{"compound": "MgBeSn2As4", "space_group": "I-4", "method": "r2SCAN+rVV10", "V/N [Å3/atom]": 24.6}
{"compound": "pyrochlore La2Ir2O7", "method": "r²SCAN", "V/N [Å3/atom]": 13.1}
{"compound": "Sr2RuGa", "space_group": "R3m, rhombohedral", "method": "r2SCAN+rVV10", "V/N [Å3/atom]": 32.2}
{"compound": "LiSr2ReN4", "space_group": "P21/m, monoclinic", "method": "r²SCAN", "V/N [Å3/atom]": 14.9}
{"compound": "CuTi2O2(PO4)2", "space_group": "P21/c, monoclinic", "method": "r²SCAN", "V/N [Å3/atom]": 11.7}
{"compound": "BaMo(PO4)2", "space_group": "P-1, triclinic", "method": "r2SCAN+U", "V/N [Å3/atom]": 14.2, "measured": "BaMo(PO4)2 (C2/m): volume = 14.06 Å³/atom (diffraction)"}
{"compound": "Mg4Pt15Sb", "space_group": "P4/mmm, tetragonal", "method": "r²SCAN", "V/N [Å3/atom]": 15.4}
{"compound": "Ba3(BO3)As", "space_group": "P63/mmc, hexagonal", "method": "r²SCAN", "V/N [Å3/atom]": 23.1, "measured": "volume = 22.50 Å³/atom (diffraction)"}
{"compound": "Ba3MnN3", "space_group": "P63/m, hexagonal", "method": "r²SCAN", "V/N [Å3/atom]": 22.8}
{"compound": "Gd2Mo0.5Ti1.5O7", "space_group": "I41/a", "system": "random alloy", "method": "r2SCAN+U", "V/N [Å3/atom]": 12.2}
{"compound": "Er6CoTe2", "space_group": "Amm2", "method": "r2SCAN+rVV10", "V/N [Å3/atom]": 25.1}
{"compound": "SrSn0.25Zr0.75O3", "space_group": "I4/mcm, tetragonal", "system": "randomly substituted solid solution", "method": "r²SCAN", "remark": "The cell didn't keep the structure that is given, since the atoms of one kind of site moved 0.35 Å together, so its values are those of a distorted form", "V/N [Å3/atom]": 13.8}
{"compound": "Ti3ICl7", "space_group": "Cm, monoclinic", "method": "r2SCAN+U+rVV10", "V/N [Å3/atom]": 25.9}
{"compound": "Zr1.5Ti0.5InN", "space_group": "P63/mmc, hexagonal", "system": "randomly substituted solid solution", "method": "r²SCAN", "V/N [Å3/atom]": 16.7}
{"compound": "Pd2Ag5Al", "space_group": "Pbam, orthorhombic", "method": "r²SCAN", "V/N [Å3/atom]": 16.2}
{"compound": "BaZnO2", "space_group": "P3121, trigonal", "method": "r²SCAN", "V/N [Å3/atom]": 16.8, "measured": "volume = 16.84 Å³/atom (diffraction)"}
{"compound": "BaCuTe2O7", "space_group": "Ama2, orthorhombic", "method": "r²SCAN", "V/N [Å3/atom]": 14.1, "measured": "volume = 13.85 Å³/atom (diffraction)"}
{"compound": "monoclinic NiWO4", "method": "r2SCAN+U", "V/N [Å3/atom]": 10.7, "measured": "volume = 10.65 Å³/atom (diffraction)"}
{"compound": "RhMg0.5Ga0.5", "space_group": "Pm-3m, cubic", "system": "randomly substituted solid solution", "method": "r²SCAN", "V/N [Å3/atom]": 14.0}
{"compound": "LaSc0.25Ti0.75O3", "space_group": "Pnma, orthorhombic", "system": "randomly substituted solid solution", "method": "r2SCAN+U", "V/N [Å3/atom]": 12.8}
{"compound": "Bi1.8Lu0.2Sn2O7", "space_group": "Fd-3m, cubic", "system": "randomly substituted solid solution", "method": "r²SCAN", "remark": "The cell didn't keep the structure that is given, since the atoms of one kind of site moved 0.35 Å together, so its values are those of a distorted form", "V/N [Å3/atom]": 13.9}
{"compound": "1T-PtS2", "space_group": "P-3m1", "method": "r2SCAN+rVV10", "V/N [Å3/atom]": 18.7, "measured": "volume = 18.26 Å³/atom (diffraction)"}
{"compound": "YNi0.524Pd0.476Al", "space_group": "P-62m, hexagonal", "system": "randomly substituted solid solution", "method": "r²SCAN", "V/N [Å3/atom]": 18.9}
{"compound": "LaPd", "space_group": "Cmcm, orthorhombic", "method": "r²SCAN", "V/N [Å3/atom]": 25.6}